Computed values

compound; symmetry; case; experimental value; functional; remark; result
nitrogen; R-3c, #167; at 0.5 GPa; N2 (Pa-3): optical gap 8.5 eV (film, 6 K, VUV absorption); evGW0@r2SCAN; doubtful: the pseudopotential, basis or grid may have caused an error; computed lowest direct band-gap energy E_dir 13.98 eV
FeMnPtPd2Ni3; Pm; at 3 GPa; -; hybrid DFT (HSE06); doubtful: the cell isn't fully relaxed; "density of states within about 0.2 eV of the Fermi energy 0.364 states/eV per atom; spin polarization around the Fermi energy -35.24 %; largest atomic spin magnetic moment 4.222 Bohr magnetons"